[optB88-vdW] Ag2 As1 N4 P1 [I4̄, #82]: V/N = 12 Å3/atom
[r2SCAN] Ge1 Mo4 Si7 [Pmm2, #25]: V/N = 14 Å3/atom
[PBEsol] Pb3HgSeTe3 [Amm2]: V/N = 32 Å3/atom
[PBEsol] Nb5 W3 [R32, #155]: V/N = 17 Å3/atom
[LDA] Fe1 Sc1 [Pm3̄m, #221] (remark: doubtful): V/N = 14 Å3/atom
[PBEsol] Al6 Ir1 Ru1 Ti1 [P4mm, #99]: V/N = 18 Å3/atom
[r2SCAN] sodium disulfide (NaS) [Immm, #71]: V/N = 23 Å3/atom; vs experiment: NaS (R-3m): volume 26.23 Å³/atom (diffraction)
[r2SCAN] D022 TaNi₃: V/N = 12 Å3/atom; vs experiment: volume 12.26 Å³/atom (diffraction)
[rev-vdW-DF2] HfZrS4 [P2/m], -1.6% biaxial strain in the (001) plane: V/N = 22 Å3/atom
[PBEsol] Zr2AgZn [Pmm2]: V/N = 19 Å3/atom
[PBEsol] As2 Cl1 Lu1 O4 [P4/mmm, #123]: V/N = 13 Å3/atom
[HSE06] epsilon-dititanium nitride, +0.75% uniaxial strain along [110]: V/N = 12 Å3/atom; vs experiment: unstrained Ti2N (P42/mnm): volume 12.37 Å³/atom (diffraction)